Computed values

Compound & Space group & Case & expt. & Theory & Result \\
\hline
K2FeAs2O7 & P-421m & - & - & PBE+U & lattice constant a 8.518 Å; lattice constant c 5.818 Å \\
Ge3N4 & P31c & +1.5% biaxial strain in the (0001) plane & unstrained Ge3N4 (P31c): a = 8.202, c = 5.941 Å (powder); unstrained Ge3N4 (α, P31c): density = 5.25 g/cm³ & LDA & lattice constant a 8.324 Å; lattice constant c 5.872 Å; density 5.163 g/cm³; mean distance to the nearest neighbour 1.839 Å; shortest distance from Ge to its first shell of neighbours 1.831 Å; longest distance from Ge to its first shell of neighbours 1.857 Å \\